Computed values

Crystal, Symmetry, Case, Functional, Remark, Result, experimental value
caesium hexafluoromanganate(IV), "Fm-3m, no. 225", keeping the Rb2MnF6 lattice, DFT (PBEsol), -, average nearest-neighbor distance 2.077 Å; average nearest-neighbor distance at the 12-coordinate Cs site 3.004 Å, -
CdHgSSe, "P3m1, no. 156", -, DFT (PBEsol), doubtful, C44 12.36 GPa; Poisson's ratio νH in the Hill approximation 0.378; longitudinal wave velocity of the polycrystalline aggregate 3.380 km/s; transverse elastic wave velocity in the polycrystal 1.495 km/s; elastic Debye temperature θD 167.7 K, -
Nb4SiCN2, "C2/m, no. 12", biaxially strained by +4.5% in the (001) plane, SevenNet-0 (machine-learned potential), -, elastic strain energy 45.09 meV/atom; ⟨σ∥⟩ (tension positive) 12.07 GPa, -
ordered AlP0.5As0.5, "P3m1, no. 156", applied [0001]–[1-100] shear of +1.2%, DFT (PBEsol), -, theoretical electronic band gap 1.5 eV, -
K3TaNb2O9, "Cmmm, no. 65", -, DFT (PBEsol), -, a-axis length 5.639 Å; b 16.92 Å; c lattice constant 3.987 Å; crystal density 5.483 g cm⁻³; average nearest-neighbor distance 2.157 Å, -
ZrCuSi2, "P4/nmm, no. 129", -, DFT (PBE), -, density of states within about 0.2 eV of the Fermi energy 0.397 states/eV per atom, -
AgCuSn, I4mm, at 4 GPa, PET-OMat-S (machine-learned potential), -, average volume per atom 17 Å³ per atom, -
Ga6P5As, "R3, no. 146", -, DFT (PBE), -, average volume per atom 21 Å³ per atom, -
trigonal tellurium, "P3_221, no. 154", uniaxially strained by -1.6% along [1-100], revPBE, -, elastic strain energy 0.616 meV/atom; applied uniaxial stress (σ > 0 for tension) -0.273 GPa, -
Pr2CuO4, I4/mmm, -, DFT (PBEsol), -, theoretical electronic band gap 0.0 eV, -
Hf2ZrTaSe8, -, 2D sheet, DFT (PBEsol), -, theoretical electronic band gap 0.0 eV, -
Mo2GaC, "P6_3/mmc, no. 194", keeping the Nb2GaC lattice, rVV10, -, density of states within about 0.2 eV of the Fermi energy 0.691 states/eV per atom, -
Zr2N2O, "I4/mmm, no. 139", -, DFT (r2SCAN), -, ΔHf -2.4 eV atom⁻¹, -
Mn2BiSb3O8, "Ama2, no. 40", -, PBE+U, -, a-axis length 6.203 Å; b 12.51 Å; c lattice constant 12.58 Å, -
In3Bi, "Fm-3m, no. 225", -, DFT (PBEsol), -, average volume per atom 28 Å³ per atom, -
B20 ruthenium monosilicide, -, external pressure of 4.5 GPa, DFT (LDA), -, theoretical Eg^dir 0.305 eV, RuSi (P213) at ambient pressure: band gap = 0.26 eV (electrical transport)